Calculated properties

| formula | symmetry | system | theory | result | experimental value |
|---|---|---|---|---|---|
| WTeO6 | P3 | - | DFT-PBEsol | formation energy per atom -1.56 eV per atom | - |
| γ-TeO2 | P2_12_12_1 | - | DFT-HSE06 | atomic volume 16.4 A^3/atom | volume 15.23 Å³/atom (diffraction) |
| WOBr4 | I4 | (001) biaxial strain, ε = -2.25% | GLLB-SC | directional harmonic mean hole mass ⟨1/mh*⟩⁻¹ 0.790 m_e | - |
| TiZr4LuGe4 | P4/m | - | DFT-PBEsol | calculated bandgap energy 0.00 eV | - |
| AuCs2As | Cmcm | - | DFT-PBEsol | bulk modulus B 18 GPa | - |
| NbS | I4_1md | - | vdW-DF3-opt2 | calculated bandgap energy 0.00 eV | - |
| ordered Sn0.6Si0.4 | Imma | - | SevenNet-0 (machine-learned potential) | arithmetic mean of the Voigt and Reuss shear moduli 15.50 GPa; Young's modulus E in the Hill approximation 42.32 GPa; Poisson's ratio νH in the Hill approximation 0.365; hardness (Vickers, empirical estimate) 2.341 GPa; polycrystalline P-wave velocity 3.945 km/s; polycrystalline transverse sound velocity 1.820 km/s | - |
| MgSrBa2S4 | P2/m | - | DFT (LDA) | formation energy per atom -2.13 eV per atom | - |